Calculated properties

When 3C-silicon carbide [No. 216] is calculated with revPBE, the volume per atom is 11 Å3/atom. Experiment gives it a volume of 10.35 Å³/atom (diffraction).
When In2Ca2O5 [No. 46] (under biaxial strain of -0.5% in the (001) plane) is calculated with r²SCAN, the electron effective mass m* is 0.35 m₀.
We ran DFT-LDA on Nb3Ru2N5 [No. 166] and found that its density of electronic states g(E) within roughly 0.2 eV on either side of the Fermi level is 0.342 states/eV per atom.
We ran GGA-PBE on Ruddlesden-Popper Ba2SnO4 [I4/mmm] (-3.6% biaxial strain in the (001) plane, other dimensions held) and found that its minimum optical phonon frequency ω_min at the Γ point (imaginary modes negative) is 99.76 cm^-1.
We ran PBEsol+D3 on disilicon dinitride oxide (Si2N2O) [No. 36] and found that its calculated Eg is 5.0 eV.
We ran PBE+D3(BJ) on copper(I) chloride (CuCl) [No. 141] and found that its E_form is -0.4 eV per atom. Experimentally, CuCl (nantokite, F-43m) has a formation enthalpy of -137.2 kJ/mol (298 K).
We ran r²SCAN on a freestanding sheet of WNbTe4 (ε_biax = +3% in plane) and found that its minimum optical phonon frequency ω_min at the Γ point (imaginary modes negative) is 70.26 cm^-1.
When NbVW2Ge4Si4 [Pmmm] (+4.5% shear strain between [010] and [100]) is calculated with GGA-PBE, the avg. NN distance rNN is 2.646 angstrom, the d_min(W–first shell) is 2.651 angstrom and the longest W bond length in the first coordination shell is 2.786 angstrom.